First-principles data

YBiSbO₄Br (space group I4/mmm, no. 139), +1.5% (001) biaxial strain, out-of-plane dimension fixed / PBEsol / avg. NN distance rNN: 2.340 Å / d_min(Y–first shell): 2.373 Å / largest Y–ligand distance in the first coordination shell: 2.373 Å
BiGe₂SbS₅, 2D form, ε_biax = +1.5% in plane / PBEsol (remark: doubtful) / ionization potential (IP): 5.6 eV
Ga3AlP4 (space group Pmm2), +2.25% shear strain between [100] and [010] / PBEsol / avg. NN distance rNN: 2.356 Å / d_min(P–first shell): 2.354 Å / largest P–ligand distance in the first coordination shell: 2.364 Å
GeSi₃ (space group Cm, no. 8), -3% (001) biaxial strain, out-of-plane dimension fixed / PET-OMAD-S (machine-learned potential) / E(ε) − E(0): 25.38 meV per atom / avg. in-plane stress (+ = tension): -6.983 GPa
InGaP2 (space group P-4m2), on the lattice of InGaAs2 / PBE (remark: without LO-TO splitting) / highest optical phonon frequency at Γ: 278 cm⁻¹ [experiment: unstrained InGaP2 (alloy, F-43m): highest zone-centre phonon 372 cm⁻¹ (infrared transmission)]
CdGeP2 (space group R3m) / PBEsol / volumetric mass density: 4.508 g cm⁻³ / avg. NN distance rNN: 2.366 Å / lattice constant a: 4.008 Å / length of lattice vector c: 19.62 Å / avg. NN distance at the Ge site (4 neighbors): 2.429 Å [experiment: CdGeP2 (chalcopyrite, I-42d): density 4.48 g/cm³]
Na₂ZnGe (space group Cmcm, no. 63), shear strain of +3.6% between the [010] and [100] directions / LDA (remark: doubtful) / mean density of states in a window of roughly ±0.2 eV centred on EF: 0.090 states/eV per atom
Ti₃Nb₂N₅ (space group R-3m, no. 166) / PET-MAD-S 1.6 (machine-learned potential) / GH: 126.7 GPa / polycrystalline Young's modulus (Hill): 326.1 GPa / C11: 411.4 GPa / C12: 146.5 GPa / C13: 202.8 GPa / C33: 368.3 GPa